Calculated properties

compound, space group, system, experiment, method, remark, result
rhombohedral RuZrN2, R-3m, sheared by +2.4% between the [0001] and [1-100] axes, -, r2SCAN meta-GGA, -, minimum optical phonon frequency ω_min at the Γ point (imaginary modes negative) 86.19 1/cm
VPBr, -, "nanosheet, +1% in-plane biaxial strain", -, DFT (PBEsol), doubtful, E_vac − EF 4.16 eV
rhombohedral NbTaC2, R-3m, (0001)-plane biaxial strain: -1%, -, DFT-LDA, -, atomic volume 10.7 Å^3/atom
orthorhombic Sr2RbCsCl6, Amm2, (001)-plane biaxial strain: +0.5%, -, HSE06@PBE, -, theoretical Eg^dir 6.605 eV
WSTe, -, nanosheet, -, HSE06 hybrid DFT, -, theoretical Eg^dir 2.199 eV
vacancy-ordered double perovskite PtK2Br6, -, (001)-plane biaxial strain: +3%, -, DFT-LDA, -, theoretical Eg^dir 0.710 eV
Cu3Au-type Ir3Nb, -, -, -, DFT (PBEsol), -, minimum optical phonon frequency ω_min at the Γ point (imaginary modes negative) 140.0 1/cm
rock-salt TiN, Fm-3m, -2% uniaxial strain along [001], unstrained TiN (Fm-3m): volume 9.49 Å³/atom (diffraction), GFN1-xTB (tight binding), -, atomic volume 9.1 Å^3/atom
hexagonal ZrN, P63/mmc, "(0001) biaxial strain, ε∥ = +3%, ε⊥ = 0", "unstrained ZrN (Fm-3m): band gap 0 eV (a metal, no gap)", optB88-vdW, -, theoretical band-gap energy 0.00 eV
rhombohedral VLa2CaO6, R-3, -, -, PBE+U, -, total magnetic moment per atom 0.10 μ_B/atom
tetragonal Sn2ScKO6, P4/mmm, -, -, DFT (PBEsol), -, atomic volume 12.8 Å^3/atom
orthorhombic VTi2HfSi4, Pmm2, -, -, DFT (PBE), -, atomic volume 15.4 Å^3/atom
2H-MoTe2, P63/mmc, (0001)-plane biaxial strain: +1.5%, -, DFT-LDA, -, minimum optical phonon frequency ω_min at the Γ point (imaginary modes negative) 25.66 1/cm
In2PAs, P-4m2, -, -, DFT (PBEsol), -, minimum optical phonon frequency ω_min at the Γ point (imaginary modes negative) 56.00 1/cm
orthorhombic Cd3PSb, Pmm2, (001)-plane biaxial strain: +1%, -, r2SCAN meta-GGA, -, D(E) averaged from about 0.2 eV below to about 0.2 eV above EF 0.156 states/eV per atom
GaBNSb, Pmm2, at 1.5 GPa, -, rev-vdW-DF2, -, d_max from Sb to its first coordination shell 2.681 Å; ΔV/V -4.470 %